First-principles data

## rhombohedral ordered AlP0.6As0.2Sb0.2 (space group R3m), Ge_As, 1 in 4
DFT (r2SCAN) results
remark: doubtful: the moment doesn't fit the electron count, so bands are partly filled on this k-mesh
computed widest gap near the Fermi level: 0.461 eV
computed gap between filled and empty levels: 0.000 eV

## BaGeAs2O8 (space group C2/m), neutral Ge-on-As antisite, 36-atom cell
DD-r²SCANH results
remark: doubtful
computed widest gap near the Fermi level: 4.490 eV

## InS (space group Pnnm)
revM06 results
computed widest gap near the Fermi level: 3.927 eV
computed gap between filled and empty levels: 3.927 eV
observed: band gap 2.07 eV (β, orthorhombic, indirect)

## wurtzite-stannite Cu2ZnSnS4
DFT (LDA) results
computed widest gap near the Fermi level: 0.535 eV
computed gap between filled and empty levels: 0.043 eV

## orthorhombic Mg2C3 (space group Pnnm), Sr_Mg, 1 in 16
DFT-PBEsol results
computed widest gap near the Fermi level: 1.430 eV
computed gap between filled and empty levels: 1.430 eV

## Th2S3-type Ti2O3, Hf_Ti (site 2 of 2), 4.17% Hf
GW (G0W0@r²SCAN) results
remark: doubtful
computed widest gap near the Fermi level: 0.732 eV
computed gap between filled and empty levels: 0.732 eV
observed: undoped Ti2O3 (corundum, R-3c): band gap 0.2 eV (approximate, semiconducting phase below 390 K)

## MgBeCd2Te4 (space group P1), P substituting for Te (site 1 of 4), 1 in 16
hybrid DFT (HSE06) results
computed widest gap near the Fermi level: 2.137 eV
computed gap between filled and empty levels: 0.000 eV

## hexagonal LiO (space group P-6m2), V_Li[0] (site 1 of 2), 48-atom cell
hybrid DFT (HSE06) results
remark: doubtful: a missing or small moment may come from starting with too little spin, or none
computed widest gap near the Fermi level: 3.901 eV
computed gap between filled and empty levels: 0.000 eV
observed: undoped LiO (P63/mmc): optical gap 3.0 eV (powder, 295 K, UV/Vis diffuse reflectance)